Simulation summary

With r²SCAN, we obtain for orthorhombic Ag2Se (space group Pnma, no. 62) (remark: doubtful: the gap is so narrow that the bands may be crossed or inverted) a theoretical Eg^dir of 0.164 eV. Experimentally, Ag2Se (P212121) has a band gap of 0.2 eV (polycrystal).
Calculations on cubic CuIrHfSc (space group F-43m, no. 216) with BEEF-vdW yield a density of electronic states g(E) within roughly 0.4 eV on either side of the Fermi level of 0.677 states/eV per atom.